Simulation summary

magnesium orthotellurate (space group R3̄), (011̄2) surface plane
functional: r2SCAN+rVV10
surface energy: 1.5 J/m2

CaCu5-type SrPt₅, (112̄0) surface plane
functional: r2SCAN+rVV10
work function: 4.5 eV

SrSn₃O₄ (space group P6̄2c)
functional: HSE06
net moment: 0.0 μB/atom

chalcopyrite copper aluminum sulfide, temperature: 300, mass of: Al, mass: 63.5
functional: Boltzmann equation in the hybrid HSE06, with Al's mass set to 63.5
mean lattice thermal conductivity at 300 K by the Boltzmann equation in HSE06, with one element's mass changed: 7.87 W/(m K)
lattice thermal conductivity in its best direction at 300 K by the Boltzmann equation in HSE06, with one element's mass changed: 8.06 W/(m K)
lattice thermal conductivity in its worst direction at 300 K by the Boltzmann equation in HSE06, with one element's mass changed: 7.78 W/(m K)
ratio of the best direction's lattice thermal conductivity to the worst's at 300 K by the Boltzmann equation in HSE06, with one element's mass changed: 1.04
mean lattice thermal conductivity with one isotope of each element at 300 K by the Boltzmann equation in HSE06, with one element's mass changed: 7.91 W/(m K)
mean width of the phonons, as a share of their frequency, at 300 K by the Boltzmann equation in HSE06, with one element's mass changed: 3.24 %

La₂Pd₂O₇ (space group Fd3̄m)
functional: r²SCAN
density: 6.90 g/cm³
energy above competing phases: -33 meV/atom
cohesive energy: 5.29 eV/atom

Bi₃ScS₆ (space group R3̄)
functional: HSE06
calculated least direct gap: 2.37 eV

ordered PbZr₀.₄Ti₀.₆O₃ (space group Pmm2)
functional: r²SCAN
net moment: 0.0 μB/atom

PtSnS (space group P2₁3)
functional: r²SCAN
net moment: 0.0 μB/atom

iron rhodium (space group R3̄m)
functional: r²SCAN
largest atomic moment: 3.14 μB
magnetisation: 0.00 T
size of the spin polarisation at Fermi level: 0.00 %
lead of parallel spins over the best other order: -29 meV per magnetic atom
lab value: FeRh (CsCl structure, Pm-3m): ordered moment = 3 μB (for Fe, neutron scattering); FeRh (CsCl-type, Pm-3m): saturation moment per atom = 1.85 μB (polycrystal, 52.0 at.% Rh; high-temperature ferromagnetic phase, extrapolated to 0 K, magnetization)

BaRu₄Sb₁₂ (space group Im3̄), (110) surface plane
functional: r²SCAN
surface energy: 1.0 J/m2

thallium tetrachlorogallate (space group Pnma), (211) surface plane
functional: r²SCAN
surface energy: 0.1 J/m2

CaRuRhSi₂ (space group I4̄m2)
functional: r²SCAN
volume: 17 Å³/atom

K₆Si₁₀O₂₃ (space group Amm2)
functional: r²SCAN
net moment: 0.0 μB/atom

ilmenite LN
functional: HSE06+D3
net moment: 0.0 μB/atom

ZnGaSnSb₃ (space group Imm2)
functional: r2SCAN+rVV10
volume: 30 Å³/atom

PuBi₂ (space group Cmcm)
functional: r2SCAN+rVV10, from the optical spectrum
plasma energy of the free electrons: 3.17 eV

mullite-type Al₅O₆(BO₃)
functional: Boltzmann equation in r2SCAN
share of the lattice thermal conductivity that is tunnelling between modes at 300 K by the Boltzmann equation in r2SCAN: 7.64 %
ratio of the lattice thermal conductivity in r2SCAN at 300 K in the best direction to that in the worst: 1.69
lattice thermal conductivity in r2SCAN at 300 K in the worst direction: 6.85 W/(m K)
mean width of the phonons, as a share of their frequency, in r2SCAN at 300 K: 1.1 %
mean lattice thermal conductivity at 300 K by the Boltzmann equation in r2SCAN: 9.24 W/(m K)
lab value: thermal conductivity = 4.96 W/(m K) (ceramic, 298 K, 99% dense)

Ba4SrHf5O15 (space group R-3m)
functional: HSE06
calculated band gap with spin-orbit coupling: 5.13 eV

Nb3Cu (space group P4/nmm), (001) surface
functional: r²SCAN
surface energy: 2.1 J/m2

ordered HgSn₀.₅Ge₀.₅As₂ (space group I4̄), (213) surface plane
functional: r2SCAN+rVV10
surface energy: 0.7 J/m2

Cd5TeS4 (space group I-4m2)
functional: HSE06+D3
energy of formation: -0.7 eV/atom

RuSb₂O₆ (space group P4₂/mnm)
functional: r2SCAN+DMFT at 600 K, paramagnetic, with an assumed rate for phonons
remark: with mostly assumed scattering
resistivity at 600 K by DMFT: 712 μΩ cm
Seebeck coefficient at 600 K by DMFT: -104.1 μV/K

La₃NS₃ (space group Pnma), (100) surface plane
functional: r²SCAN
ionization energy: 4.9 eV

antimony(III) sulfide (space group P2₁/c)
functional: Boltzmann equation in r2SCAN+rVV10
remark: relaxed again to a volume 9% larger than its try's
share of the lattice thermal conductivity that is tunnelling between modes at 300 K by the Boltzmann equation in r2SCAN: 6.44 %
ratio of the best direction's lattice thermal conductivity to the worst's at 300 K by the Boltzmann equation in r2SCAN: 4.14
lattice thermal conductivity in r2SCAN with dispersion forces at 300 K in the worst direction: 0.75 W/(m K)
mean width of the phonons, as a share of their frequency, in r2SCAN with dispersion forces at 300 K: 1.8 %
mean lattice thermal conductivity at 300 K by the Boltzmann equation in r2SCAN: 1.92 W/(m K)
lab value: Sb2S3 (Pnma): thermal conductivity = 1.3 W/(m K) (300 K)